Simulation summary

Crystal  Symmetry  System  Functional  Remark  Cell volume per atom [Å³ per atom]  measured
Ge2SbBiSe5  P3m1  -  rev-vdW-DF2  -  25.6  -
rhombohedral NiCu4Al2  R3m  ε_biax = +0.75% in the (0001) plane  EAM (force field)  doubtful: it relaxed to a cell whose proportions differ from the given one's by over 8%  13.3  -
tetragonal Cu4OCl2  I4/mmm  P = 3 GPa  DFT-PBEsol  -  13.8  -
zinc-blende aluminum arsenide  -  -  PBE+D3  -  23.1  volume = 22.67 Å³/atom (diffraction)
tetragonal ThGeSe  I4/mmm  uniaxial strain ε = -1.2% along [100]  PET-OMat-S (machine-learned potential)  -  24.2  -
tetragonal LaBiAl2O6  P42/mcm  -  DFT-PBE  -  11.1  -
orthorhombic In4Ga2As3Sb3  Amm2  P = 4.5 GPa  PBE+D4  -  22.5  -
trigonal Rb4GaVF12  P-3m1  uniaxial strain ε = +3% along [0001]  r²SCAN+D3(BJ)  -  16.3  -
tetragonal rutile vanadium dioxide  -  uniaxial strain ε = -0.5% along [001]  DFT-PBEsol  -  9.6  unstrained VO2 (P42/mnm): volume = 9.77 Å³/atom (diffraction)
tetragonal Pb2SnNbO6  P4/mmm  P = 12 GPa  DFT-PBEsol  -  12.7  -
delta-molybdenum mononitride  P63mc  ε_biax = -0.75% in the (0001) plane  DFT-PBE  -  10.0  unstrained MoN (P63mc): volume = 10.01 Å³/atom (diffraction)
Ba2ZrTiO6  P4/mmm  -1.5% biaxial strain in the (001) plane  rigid-ion Morse (force field)  -  13.5  -